PW91 gives cadmium manganese zinc telluride (CdMn2ZnTe4) (R3m) a hole mass (harmonic mean over directions) of 0.203 m_e and a largest spin moment on one atom of 4.715 μB. PBE gives barium yttrium tantalum oxide (Ba2YTaO6) (P4/mmm) (remark: doubtful) a hole mass (harmonic mean over directions) of 0.714 m_e. r²SCAN+rVV10 gives Y6ScInN8 (C2/m) a hole mass (harmonic mean over directions) of 0.555 m_e. BLYP predicts that titanium oxide (TiO2) (P42/nmc) (at 8 GPa) (remark: doubtful) has a hole mass (harmonic mean over directions) of 1.192 m_e. Experimentally, TiO2 (anatase, I41/amd) at ambient pressure has a hole mass of 0.8 m_e (298 K). PBEsol gives Al2SbBi (Pm) (Pm order with 44% unlike pairs) a hole mass (harmonic mean over directions) of 0.072 m_e. PBE predicts that ordered Rb0.5Li0.5F (C2/c) (+2% uniaxial strain along [100], other dimensions held) (remark: doubtful) has a hole mass (harmonic mean over directions) of 6.143 m_e. LDA gives Al8AsPSb6 (Amm2) (+5.4% shear strain between [001] and [100]) (remark: doubtful) a hole mass (harmonic mean over directions) of 0.186 m_e. PBEsol predicts that GaAlB2N4 (R3m) (remark: doubtful) has a hole mass (harmonic mean over directions) of 0.856 m_e. PBE gives tungsten molybdenum oxide (W2MoO9) (Cmmm) (-2.4% uniaxial strain along [010]) (remark: doubtful: the gap is so narrow that the bands may be inverted) a hole mass (harmonic mean over directions) of 1.850 m_e. mBJ gives indium gallium aluminum oxide (In2GaAlO6) (P-6m2) (on the lattice of Sc2GaAlO6) (remark: doubtful) a hole mass (harmonic mean over directions) of 2.352 m_e. rev-vdW-DF2 predicts that ordered W0.25Mo0.75Te2 (Imm2) (-0.5% biaxial strain in the (010) plane) (remark: doubtful) has a hole mass (harmonic mean over directions) of 0.660 m_e. PBEsol gives lanthanum yttrium oxide (LaYO3) (C2/m) a hole mass (harmonic mean over directions) of 1.918 m_e. PBEsol gives a nanosheet of Mo2W2S5Se3 (+1.2% uniaxial strain in its plane, at right angles to a shortest lattice vector) a hole mass (harmonic mean over directions) of 0.521 m_e, an energy relative to the unstrained cell of 1.595 meV/atom and a uniaxial stress, positive in tension of 1.526 N/m. PBE gives CdZn2Ga2O6 (R3m) a hole mass (harmonic mean over directions) of 0.995 m_e. LAK predicts that ordered Sc0.5In0.5N (P4/mmm) (-1% uniaxial strain along [110]) (remark: doubtful) has a hole mass (harmonic mean over directions) of 0.550 m_e. PBE gives MgZnO2 (R-3m) (-1% biaxial strain in the (0001) plane) a hole mass (harmonic mean over directions) of 1.160 m_e, an energy relative to the unstrained cell of 2.275 meV/atom and a mean in-plane stress, positive in tension of -3.477 GPa. PBEsol gives alpha-GaCuO2 (remark: doubtful) a hole mass (harmonic mean over directions) of 1.194 m_e. LDA predicts that MgPbSeTe (P3m1) has a hole mass (harmonic mean over directions) of 0.379 m_e. PBE gives vacancy-ordered double perovskite Cs2PdBr6 (Fm-3m) (remark: doubtful) a hole mass (harmonic mean over directions) of 1.227 m_e. PBEsol predicts that a nanosheet of ordered In0.5Ga0.5Te has a hole mass (harmonic mean over directions) of 0.233 m_e. LAK predicts that scheelite HfGeO4 (at 20 GPa) (remark: doubtful) has a hole mass (harmonic mean over directions) of 3.735 m_e. r²SCAN gives Ca3SiSe (Imma) a hole mass (harmonic mean over directions) of 0.683 m_e. PBE+D4 predicts that magnesium thallium aluminum bromide (Mg2TlAlBr8) (Cmmm) has a hole mass (harmonic mean over directions) of 0.527 m_e. PBEsol predicts that ordered In0.5Ga0.5N (P3m1) (+2.4% biaxial strain in the (0001) plane, other dimensions held) (remark: doubtful: the gap is so narrow that the bands may be inverted) has a hole mass (harmonic mean over directions) of 0.108 m_e. PBE gives 3R-AlCuO2 (-1.6% biaxial strain in the (0001) plane) (remark: doubtful) a hole mass (harmonic mean over directions) of 1.854 m_e. When unstrained AlCuO2 (delafossite 3R, R-3m) is measured, the hole mass is 0.6 m_e (single crystal, in the basal plane, 300 K, ARPES). GFN1-xTB (tight binding) gives ordered MoS0.5Se1.5 (Pmn21) (remark: doubtful: it relaxed to a cell whose proportions differ from the given one's by over 8%) a hole mass (harmonic mean over directions) of 1.443 m_e. r²SCAN gives Ca4SnPbO8 (P2/m) (-3% biaxial strain in the (100) plane) (remark: doubtful) a hole mass (harmonic mean over directions) of 1.867 m_e and an energy relative to the unstrained cell of 21.32 meV/atom. r²SCAN predicts that wurtzite BP (+1% biaxial strain in the (0001) plane, other dimensions held) has a hole mass (harmonic mean over directions) of 0.341 m_e, an energy relative to the unstrained cell of 3.310 meV/atom and a mean in-plane stress, positive in tension of 4.660 GPa. PBE predicts that h-BN (P63/mmc) (+1% biaxial strain in the (0001) plane) (remark: doubtful) has a hole mass (harmonic mean over directions) of 0.917 m_e. LDA gives GeO2 (P213) (remark: doubtful) a hole mass (harmonic mean over directions) of 6.196 m_e. GLLB-SC gives tantalum niobium oxide (TaNbO5) (I4mm) (at 8 GPa) (remark: doubtful) a hole mass (harmonic mean over directions) of 1.482 m_e. rev-vdW-DF2 predicts that SiSbAsO7 (P63) (at 5 GPa) has a hole mass (harmonic mean over directions) of 2.230 m_e.